DFT results

r²SCAN+SOC gives a (110)-oriented surface of AgAuSn (F-43m, cubic) (6.8 Å film) a calculated E_gap of 0.00 eV.

HSE12s gives a (100)-oriented surface of MgNi2Si2 (I4/mmm, tetragonal) (9.5 Å film) a calculated E_gap of 0.00 eV.

HSE06 gives a (11-20)-oriented surface of PbS (P6_3/mmc, hexagonal) (12.2 Å film) a calculated E_gap of 1.16 eV. Measurements on bulk PbS (Fm-3m) find a band gap of 0.42 eV (300 K).

r²SCAN+D3(BJ)-ATM+SOC predicts that a (100)-oriented surface of GaIn5Y6 (Cmmm, orthorhombic) (7.8 Å film) has a calculated E_gap of 0.00 eV.

HSE06 gives AuS4V2 (Imm2, orthorhombic) a calculated E_gap of 0.00 eV.

HSE03 predicts that an ultrathin sheet of ordered Zr0.75Ti0.25SSe has a calculated E_gap of 0.72 eV.

LDA predicts that a (110) film of TiRuIrAl (about 11 Å thick, with Tl for the outermost Al) has a calculated E_gap of 0.00 eV.

HISS predicts that a (010)-oriented surface of GaRhY (Pnma, orthorhombic) (8.5 Å film) has a calculated E_gap of 0.00 eV.

HISS gives a (110)-oriented surface of F6FrMnRb (F-43m, cubic) (9.4 Å film) a calculated E_gap of 6.45 eV.

HSE06 predicts that Ir2B3 (P63/mmc) has a calculated E_gap of 0.00 eV.

HSE06 predicts that AsC2Hf4S (P-6m2, hexagonal) has a calculated E_gap of 0.00 eV.

HISS+SOC predicts that a (100)-oriented surface of NiRb2Sb2 (Cmcm, orthorhombic) (14.7 Å film) has a calculated E_gap of 1.16 eV.

SCAN+rVV10 predicts that the (0001) surface of TaNi3 (R-3m) (19.2 Å film) has a calculated E_gap of 0.00 eV.

r2SCAN predicts that IrPt4Sc5 (P4/mmm, tetragonal) has a calculated E_gap of 0.00 eV.

r²SCAN+rVV10 gives FeOCl-type ClNZr a calculated E_gap of 2.23 eV. As measured, ClNZr (R-3m) has a band gap of 2.5 eV.

HSE06 predicts that a (11-20)-oriented surface of AgAuNa2Te2 (P-6m2, hexagonal) (7.0 Å film) has a calculated E_gap of 2.24 eV.